cristobalite-type boron arsenate ((110) in-plane biaxial strain of +1.5%) was studied in PBEsol, where its ΔE vs. the undeformed cell equals 1.643 meV/atom and its mean biaxial stress (tension positive) equals 1.817 GPa.
When BN (hexagonal (layered), P63/mmc) is measured, the smallest direct gap is 6.42 eV (film, 300 K, photocurrent excitation spectroscopy). h-boron nitride ((0001) in-plane biaxial strain of +2.4%) was studied in HSE06@PBE, where its theoretical E_g^dir equals 4.642 eV.